First-principles data

When Ta2S5 [C2/m] is calculated with DFT-PBEsol, the cell volume per atom is 25.0 Å³ per atom.
We ran DFT-r2SCAN on Co3PdGeSi3 [R3] (remark: doubtful: it includes the strain energy of another functional's geometry) and found that its heat of formation is -0.28 eV/atom.
We ran PET-MAD-S 1.6+D3(BJ) (machine-learned potential) on HfZrS4 [P-3m1] (-1.2% biaxial strain in the (0001) plane) and found that its cell volume per atom is 22.1 Å³ per atom.
We ran DFT-PBEsol on zinc-blende GaAs [F-43m] and found that its isotropic shear modulus μ (Hill approximation) is 42.90 GPa, its E_VRH is 106.5 GPa, its elastic constant C11 is 108.4 GPa, its elastic constant C12 is 48.50 GPa and its elastic constant C44 is 54.59 GPa. In experiments on it, the shear modulus is 46.6 GPa, the Young's modulus is 117 GPa, the C11 is 118.8 GPa (zinc blende), the C12 is 53.4 GPa (cubic, 298 K) and the C44 is 60.4 GPa.
When a two-dimensional structure of Ti2Sn2S7Se (+0.8% uniaxial strain along a shortest lattice vector) is calculated with DFT-PBEsol, the lattice parameter a is 6.317 Å, the b is 6.953 Å, the mean distance to the closest neighbouring atom is 2.458 Å, the thickness excluding van der Waals radii is 3.025 Å, the shortest Ti nearest-neighbour distance is 2.373 Å and the maximum distance from Ti to its first-shell neighbors is 2.630 Å.
When chalcopyrite MgSiN2 [I-42d] is calculated with DFT (LDA), the conduction-band effective mass is 0.42 m0.
We ran SevenNet-0 (machine-learned potential) on GaB3As2Sb2 [P3m1] and found that its heat of formation is 0.15 eV/atom.
We ran DFT-HSE06 on Sc2CO [R3m] and found that its calculated direct gap E_g,dir is 1.890 eV.
When W2SeTe3 [P-3m1] (P-3m1 order with 5% unlike pairs) is calculated with PBE+D3(BJ), the heat of formation is -0.17 eV/atom.
When LiCu3Si2 [P-3m1] is calculated with PET-MAD-S 1.6 (machine-learned potential), the elastic constant C11 is 88.48 GPa, the elastic constant C12 is 124.7 GPa, the elastic constant C13 is 58.40 GPa, the elastic constant C33 is 179.9 GPa and the elastic constant C44 is 42.02 GPa.
We ran DFT (LDA) on P4Te3 [R-3m] (remark: doubtful) and found that its average DOS within approximately ±0.2 eV of the Fermi level is 0.194 states/eV per atom.
We ran DFT-PBE on Be2YN2Cl [P-6m2] (+1.6% biaxial strain in the (0001) plane) (remark: doubtful) and found that its hole conductivity effective mass (directional harmonic mean) is 1.451 m0.